Experiment gives CsMn2P2 (I4/mmm) an ordered moment of 2.94 μB (for Mn, at 3.5 K, by neutron diffraction, on a powder). r2SCAN meta-GGA gives CsMn2P2 (space group I4/mmm) (remark: doubtful: the run may have ended in a false, metastable or unconverged electronic or spin state) a DOS within ~0.4 eV of EF of 0.556 states/eV per atom, a spin polarization P close to the Fermi level of -39.53 % and a highest spin magnetic moment among all atomic sites of 2.031 μB.
Measurements on InP (F-43m) find an ionisation energy of 5.85 eV. vdW-DF-cx gives the (11-20) surface of wurtzite InP (space group P63mc) (10.4 Å film) a VBM depth below vacuum of 5.4 eV.
DFT (PBEsol) predicts that Zn at the Mg position in MgMnO3 ilmenite (1 in 8) has a total magnetization of the cell of 0.000 μB and a highest spin magnetic moment among all atomic sites of 2.367 μB.
DFT (PBEsol) gives Ca at the Ba position in BaIr2P2 (space group I4/mmm) (1 in 5) a DOS within ~0.4 eV of EF of 0.433 states/eV per atom.
DFT-LDA gives a neutral vacancy (11-fold site) in Hg (space group P6/mmm) (27-atom cell, from the pure elements) (remark: doubtful: it includes the strain energy of another functional's geometry) a formation enthalpy of 0.4 eV.
DFT (PBEsol) predicts that ZrTiC (space group R3m) has a DOS within ~0.2 eV of EF of 0.528 states/eV per atom and an avg. Fermi velocity vF of 3.303 10⁵ m/s.
SCAN predicts that the (010) surface of ordered Ga0.8Al0.2P (space group Imm2) (9.7 Å film) has a VBM depth below vacuum of 5.7 eV.
DFT (PBE) predicts that Al8C3Si3 (space group Cm) has a mean separation ⟨d⟩ between silicon and its 4 closest neighbors of 2.518 Å.
DFT (PBEsol) gives Ru2Ir2CuAl3 (space group I-4m2) a DOS within ~0.4 eV of EF of 0.734 states/eV per atom.
rev-vdW-DF2 gives a two-dimensional (2D) nanosheet of 1T-CoTe2 (4 layers) a DOS within ~0.2 eV of EF of 0.551 states/eV per atom.
rev-vdW-DF2 gives a two-dimensional (2D) nanosheet of SiC (space group P-6m2) (4 layers) an energy of cleavage of 0.5 J/m^2.
DFT-LDA gives neutral H in an interstitial position in ordered Sb2Te2.5Se0.5 (space group P1) (30-atom cell, from the pure elements) (remark: doubtful: it includes the strain energy of another functional's geometry) a formation enthalpy of 0.7 eV.
DFT (PBEsol) gives the (11-20) surface of NbWMo (space group P3m1) (6.7 Å film) a workfunction of 4.7 eV.
r2SCAN meta-GGA gives Zn substituting for Si (next to 4 Si and 4 Zr) in ZrSi2 (space group Cmcm) (under +1.2% of biaxial strain in the (001) plane, 1 in 20) a DOS within ~0.4 eV of EF of 0.208 states/eV per atom.
DFT-LDA predicts that a neutral Te vacancy (site 2 of 3) in ordered MoSe0.5Te1.5 (space group P3m1) (24-atom cell, from the pure elements) (remark: doubtful: it includes the strain energy of another functional's geometry) has a formation enthalpy of 3.1 eV.
DFT-LDA predicts that the (111) surface of AuCu3-type ScIn3 (space group Pm-3m) (5.1 Å film) (remark: doubtful) has a DOS within ~0.2 eV of EF of 0.990 states/eV per atom.